{"compound": "BaSn", "space_group": "P63/mmc", "observed": "BaSn (Cmcm): volume = 38.53 Å³/atom (diffraction)", "method": "MACE-MPA-0 (machine-learned potential)", "volume per atom [Å³ per atom]": 43.5}
{"compound": "tetragonal Al₂Ir₂MnNiTi₂", "space_group": "P4̄m2, no. 115", "method": "DFT-r2SCAN", "D(E) averaged from about 0.2 eV below to about 0.2 eV above EF [states/eV per atom]": 0.371, "VRH shear modulus G [GPa]": 102.8, "polycrystalline Young's modulus (Hill) [GPa]": 266.8, "second-order elastic constant C11 [GPa]": 375.1, "second-order elastic constant C12 [GPa]": 111.1, "second-order elastic constant C13 [GPa]": 175.2}
{"compound": "monoclinic Al₂INaS₃", "space_group": "Cm, no. 8", "method": "HSE06+BSE", "lowest direct exciton binding energy [eV]": 0.792, "BSE refractive index at 589 nm": 2.189}
{"compound": "cubic rubidium sodium zinc fluoride Rb₂NaZnF₆", "space_group": "Fm3̄m, no. 225", "method": "DFT-r2SCAN", "Debye temperature (elastic) [K]": 324.6}
{"compound": "triclinic C₁₀H₂F₄O₂S", "space_group": "P1̄, no. 2", "method": "r2SCAN+rVV10", "me* [m_e]": 1.05}
{"compound": "trigonal Ge₄S₅Te₃", "space_group": "P3m1, no. 156", "method": "r2SCAN+D3(BJ)", "ΔEf [eV/atom]": -0.12}
{"compound": "trigonal cobalt bismuth oxide CoBi₂O₆", "space_group": "P3̄1m, no. 162", "method": "DFT-r2SCAN", "mass density [g/cm3]": 8.398, "nearest-neighbor distance averaged over all atoms [Å]": 2.118, "lattice parameter a [Å]": 5.465, "c lattice constant [Å]": 4.380, "Bi-site bond length averaged over the 6 nearest neighbours [Å]": 2.137}
{"compound": "trigonal strontium lead sulfide Sr₅PbS₆", "space_group": "P3̄1m, no. 162", "method": "DFT-r2SCAN", "ΔEf [eV/atom]": -2.07}
{"compound": "monoclinic AgAsCu₂STe₃", "space_group": "Cm, no. 8", "method": "PBEsol+D3(BJ)", "calculated band gap [eV]": 0.00}
{"compound": "hexagonal intermetallic BaRh₃Cd₂", "space_group": "P6/mmm, no. 191", "method": "DFT-r2SCAN", "volume per atom [Å³ per atom]": 20.5}
{"compound": "monoclinic Au₂Bi₂SbSn", "space_group": "Cm, no. 8", "system": "P = 3 GPa", "method": "DFT-HSE06", "remark": "doubtful: it relaxed to a cell whose proportions differ from the given one's by over 8%", "volume per atom [Å³ per atom]": 26.4}
{"compound": "La2CoAuC", "space_group": "P4/mmm", "method": "MACE-MPA-0 (machine-learned potential)", "second-order elastic constant C44 [GPa]": 14.90, "νH": 0.343, "longitudinal wave velocity of the polycrystalline aggregate [km/s]": 3.844, "transverse acoustic velocity vT in polycrystalline form [km/s]": 1.879, "Debye temperature (elastic) [K]": 228.4}
{"compound": "Cu2CdSiS4", "space_group": "I-42m", "method": "AK13", "me* [m_e]": 0.34}
{"compound": "L12 Al₃U", "system": "uniaxial [001] strain of +2.25%", "method": "DFT-HSE06", "remark": "not the ground state", "D(E) averaged from about 0.2 eV below to about 0.2 eV above EF [states/eV per atom]": 0.385, "spin polarization near EF [%]": 0.79, "maximum site-projected spin moment [Bohr magnetons]": 2.390, "E(ε) − E(0) [meV atom⁻¹]": 4.763, "uniaxial stress (tension positive) [GPa]": 3.350}
{"compound": "tetragonal AlB₂InSb₄", "space_group": "I4̄2m, no. 121", "method": "DFT-HSE06", "volume per atom [Å³ per atom]": 24.4}
{"compound": "orthorhombic rubidium thallium gold iodide RbTlAu₂I₄", "space_group": "I222, no. 23", "method": "LC-ωPBE", "calculated lowest direct bandgap [eV]": 8.326}